Calculated properties

| Crystal | Symmetry | Case | Method | Remark | Highest zone-center phonon [cm-1] | lab value |
|---|---|---|---|---|---|---|
| tetragonal Al4Pt3Ru | P4/mmm | - | MACE-MPA-0 (machine-learned potential) | without LO-TO splitting | 324 | - |
| Y3Al5O12 | Ia-3d | on the lattice of Y3Fe5O12 | SevenNet-0 (machine-learned potential) | without LO-TO splitting | 739 | unstrained Y3Al5O12 (garnet, Ia-3d): highest zone-centre phonon = 857 cm⁻¹ (powder, 300 K, Raman spectroscopy) |
| NaAu3ZrTe4 | P-42m | - | PET-MAD-S 1.6 (machine-learned potential) | without LO-TO splitting | 245 | - |
| monoclinic AgAu4Hf | C2/m | - | r2SCAN meta-GGA | doubtful: it relaxed to a cell whose proportions differ from the given one's by over 8%; without LO-TO splitting | 151 | - |
| rhombohedral Hg3MgS2Se2 | R3m | - | MACE-MPA-0 (machine-learned potential) | without LO-TO splitting | 320 | - |
| tetragonal Zn3CoTi4 | P4/mmm | - | PET-OMat-S (machine-learned potential) | without LO-TO splitting | 258 | - |
| half-Heusler NiTiGe | F-43m | - | SevenNet-l3i5 (machine-learned potential) | without LO-TO splitting | 285 | - |
| MnPdPtNi | Pmmm | - | PET-OMat-S (machine-learned potential) | without LO-TO splitting | 233 | - |
| tetragonal PdWNb6 | I4/mmm | - | DFT (PBEsol) | without LO-TO splitting | 240 | - |
| ZnTi4In5 | P4/mmm | - | DFT (PBEsol) | without LO-TO splitting | 235 | - |
| tetragonal Ni2TaZrGe4 | P4mm | - | SevenNet-l3i5 (machine-learned potential) | without LO-TO splitting | 262 | - |
| Ca2YS3 | P-3m1 | - | DFT-LDA | without LO-TO splitting | 322 | - |
| rhombohedral Ag3Rb3As2 | R-3m | - | DFT (PBEsol) | without LO-TO splitting | 238 | - |
| tetragonal Pt2YP2 | P4/nmm | - | SevenNet-l3i5 (machine-learned potential) | without LO-TO splitting | 329 | - |
| hexagonal Ag2Ni7 | P-62m | - | r2SCAN meta-GGA | without LO-TO splitting | 283 | - |
| orthorhombic AgScCaTe3 | Cmcm | - | DFT (PBEsol) | without LO-TO splitting | 223 | - |
| tetragonal Hg2ZrSb | I-4m2 | - | r2SCAN meta-GGA | without LO-TO splitting | 130 | - |
| ZrTiV3Ir | R3m | - | PET-OMat-S (machine-learned potential) | without LO-TO splitting | 362 | - |
| monoclinic Ga4AuAg2 | C2/m | - | r2SCAN meta-GGA | without LO-TO splitting | 207 | - |
| tetragonal InNb2 | I4/mmm | - | HISS | without LO-TO splitting | 228 | - |
| cubic TiMg6O8 | Fm-3m | - | PET-OMAD-S (machine-learned potential) | without LO-TO splitting | 643 | - |
| rhombohedral VLi3SSe3 | R3m | - | r2SCAN meta-GGA | without LO-TO splitting | 505 | - |
| Hg2PoTe | P4/mmm | +2% uniaxial strain along [110] | PET-MAD-S 1.6 (machine-learned potential) | without LO-TO splitting | 116 | - |
| tetragonal Pt6TaSb | P4/mmm | - | HSE06 hybrid DFT | without LO-TO splitting | 178 | - |
| trigonal Hg2Au2Ba3Sb4 | P-3m1 | - | PET-OMAD-S (machine-learned potential) | without LO-TO splitting | 132 | - |
| Nb2P | Pnma | - | PET-OMat-S (machine-learned potential) | without LO-TO splitting | 421 | - |
| tetragonal Bi2UY | P4/mmm | - | DFT-LDA | without LO-TO splitting | 162 | - |
| tetragonal CdBe4Te5 | I-4m2 | - | DFT (PBEsol) | without LO-TO splitting | 516 | - |
| triclinic C8H10FNO | P-1 | - | rVV10 | without LO-TO splitting | 3201 | - |
| tetragonal Ag5Y2Si2 | P4/mmm | - | SevenNet-l3i5 (machine-learned potential) | without LO-TO splitting | 441 | - |
| monoclinic Ag5Sc | C2/m | - | PET-MAD-S 1.6 (machine-learned potential) | without LO-TO splitting | 207 | - |
| rhombohedral Zn4RbP3 | R-3m | - | MACE-MPA-0 (machine-learned potential) | without LO-TO splitting | 314 | - |